Computed values

r2SCAN gives the (11-20) surface of SrCdSnH2 [P3m1] (11.9 Å film) a γ_surf of 0.55 J m-2.
LDA predicts that a (010)-oriented surface of Al2GeO7Si [Cm] (11.8 Å film) (remark: doubtful: it includes the strain energy of another functional's geometry) has a γ_surf of 1.99 J m-2.
PBEsol predicts that the (10-10) surface of VMoN2 [P-3m1] (4.8 Å film) has a workfunction of 4.67 eV.
HSE06 predicts that boron nitride [P-6m2] has a calculated bandgap energy of 5.65 eV. Measurements on it find an optical gap of 6.04 eV (deep-UV cryogenic micro-photoluminescence of the exciton).
revTPSS predicts that a sheet of ordered PbSe0.125S0.875 has an IP of 4.42 eV.
PBE gives the (100) surface of MnFeNi2 [I-4m2] (7.1 Å film) an average DOS within approximately ±0.2 eV of the Fermi level of 1.008 states/eV per atom and a highest spin magnetic moment among all atomic sites of 3.846 Bohr magnetons.
rev-vdW-DF2 predicts that a sheet of α-GeSe [Pnma] (4 layers) has an IP of 4.73 eV. Experiment gives GeSe (orthorhombic layered, Pnma) an ionisation energy of 5.48 eV (XPS).
PBEsol gives antiperovskite Ca3OSn [Pm-3m] a V/N of 21.8 Å³/atom. In experiments on it, the volume is 22.59 Å³/atom (diffraction).
SCAN predicts that the (100) surface of HfO2 [Pca21] (5.2 Å film) (remark: doubtful: it includes the strain energy of another functional's geometry) has a γ_surf of 1.44 J m-2.
PBE predicts that ordered W0.5Mo0.5Si2 [P4/mmm] has a V/N of 13.7 Å³/atom.
optB86b-vdW gives a (010)-oriented surface of NiP3Si2 [Imm2] (11.1 Å film) (remark: doubtful: it includes the strain energy of another functional's geometry) a γ_surf of 1.04 J m-2.
PBE predicts that ordered In0.5Sc0.5N [Pmmn] has an average electron effective mass of 0.23 m₀.